PET-OMat-S (machine-learned potential) predicts that TiNb3MoNi [I4/mmm] has a highest zone-center phonon frequency of the computed cell of 254.4 cm-1.
PBEsol predicts that a (101)-oriented LaTaO4 surface [#88] (9.7-Å-thick slab) has a valence band maximum below the vacuum level of 5.27 eV.
PBEsol gives arsenic replacing nitrogen in Zr3GaN2 [#194] (sublattice concentration 1/12) a substitutional energy of 3.80 eV.
vdW-DF3-opt1 predicts that La8SnBi4Te3 [#166] has an electronic DOS in a window of about ±0.4 eV centered on the Fermi energy of 0.397 states/eV per atom.
r²SCAN predicts that a neutral Au-on-Cu antisite (next to 2 Au, 6 Cu and 4 Ga) in AuCu5Ga2 [I4/mmm] (32-atom cell) has a mean outward NN displacement Δr around the defect of 0.064 Å and a maximum host-atom displacement of 0.108 Å.
r²SCAN predicts that a neutral Se vacancy (site 4 of 5) in Zn8S3Se5 [R3m] (48-atom cell) has a computed max. energy gap near E_F of 1.845 eV and a computed highest occupied to lowest unoccupied eigenvalue gap of 1.845 eV.
BEEF-vdW predicts that YWC2 [#62] has an electronic DOS in a window of about ±0.4 eV centered on the Fermi energy of 0.330 states/eV per atom.
HSE06 gives Y6ZnTe2 [#189] an electronic DOS in a window of about ±0.4 eV centered on the Fermi energy of 0.945 states/eV per atom.
HSE06 gives a (010)-oriented W3Mo2Ni surface [#38] (4.8-Å-thick slab) (remark: doubtful: it includes the strain energy of another functional's geometry) an E_surf of 3.48 J/m2.
HSE06 predicts that a (100)-oriented Sr2CoWO6 surface [#87] (11.0-Å-thick slab) (remark: not the ground state) has a computed bandgap of 2.23 eV.
r²SCAN+D3(BJ)-ATM gives phosphorus replacing selenium in MgZn3Se4 [#215] (sublattice concentration 1/16) a computed max. energy gap near E_F of 2.048 eV and a computed highest occupied to lowest unoccupied eigenvalue gap of 0.000 eV.
rVV10 gives lutetium replacing tantalum (site 2 of 2) in 4Hb-TaSe2 [#194] (sublattice concentration 1/12) a substitutional energy of -0.86 eV.
HSE06 predicts that a neutral antimony vacancy in Cs5CuSb2 [#166] (32-atom supercell, referenced to the pure elements) (remark: doubtful) has an E_form of 3.65 eV.
PBEsol gives BaEu2NiO5 [Immm] a lattice parameter a of 3.761 Å, a b of 5.780 Å, a c of 11.29 Å, a density of 7.849 g/cc, a ⟨d_NN⟩ of 2.174 Å and a shortest interatomic distance of 1.880 Å. When BaEu2NiO5 (Immm) is measured, a = 3.802, b = 5.854, c = 11.512 Å (diffraction, on the paper's own axes).
r²SCAN gives Sc4In2AlN7 [#12] a lattice parameter a of 13.87 Å, a b of 3.169 Å and a c of 7.767 Å.
PET-OMat-S (machine-learned potential) gives PtCo2RuAl4 [I4/mmm] an enthalpy of formation of -0.73 eV atom⁻¹.
PET-OMat-S (machine-learned potential) gives a neutral silicon vacancy (site 2 of 2) in Ge3Si2 [#119] (30-atom simulation cell, Si-rich chemical potentials) an E_form of 2.60 eV.
r²SCAN+D4 gives Li2CdSiS4 [I-4] a mean atomic volume of 20.5 A^3/atom.
AM05 predicts that a (11-20)-oriented Hg3ZnSe2Te2 surface [#160] (11.0-Å-thick slab) (remark: doubtful: it includes the strain energy of another functional's geometry) has an E_surf of 0.13 J/m2.
PBEsol gives a neutral copper-on-phosphorus antisite in MgCuPI [#25] (32-atom supercell, referenced to the pure elements) an E_form of 1.15 eV.
HSE06 gives MgZr3Rh4 [#166] a computed bandgap of 0.00 eV.
PBEsol predicts that the (001) surface of Pd4Cu3Sn2 [C2/m] (15.9 Å film) has an E_surf of 1.68 J/m2.
TM gives titanium replacing zirconium in ZrMnFeP2 [#119] (sublattice concentration 1/5) (remark: doubtful: it includes the strain energy of another functional's geometry) a substitutional energy of 1.03 eV.
r²SCAN predicts that Ag12In2Sn [I4/m] has a density of 9.956 g/cc, a ⟨d_NN⟩ of 2.920 Å, a lattice parameter a of 6.596 Å, a c of 12.60 Å, an average distance between In and its 12 nearest neighbours of 2.958 Å and an average distance between Sn and its 12 nearest neighbours of 2.969 Å.
TM gives a neutral rhodium-on-hafnium antisite in HfRuRhIn [#216] (32-atom supercell) (remark: doubtful: the average over energy may be far from the value at the Fermi level itself, and can even change the other way) an electronic DOS in a window of about ±0.4 eV centered on the Fermi energy of 0.321 states/eV per atom.
rev-vdW-DF2 predicts that vanadium replacing tungsten in WOCl4 [#79] (sublattice concentration 1/5) has a substitutional energy of 0.97 eV.
MACE-MPA-0 (machine-learned potential) gives Ir7Rh3 [#12] an enthalpy of formation of -0.01 eV atom⁻¹.
HSE06 predicts that a (11-20)-oriented Sr2CuSi surface [#160] (4.2-Å-thick slab) has an electron work function of 2.69 eV.
v2-sregTM predicts that V substituting for Mo (next to 6 S) in Mo3ReS6Se2 [Imm2] (1 in 6) has an electronic DOS in a window of about ±0.4 eV centered on the Fermi energy of 0.265 states/eV per atom.
PBEsol gives a neutral silver vacancy in Ag2Zn5Al [#139] (32-atom supercell) an electronic DOS in a window of about ±0.4 eV centered on the Fermi energy of 0.296 states/eV per atom.
PBEsol gives Nb2Sn [I4/mmm] a Θ_D (elastic) of 384.7 K.
r²SCAN gives Cs2ScCoBr6 [#164] an enthalpy of formation of -1.84 eV atom⁻¹.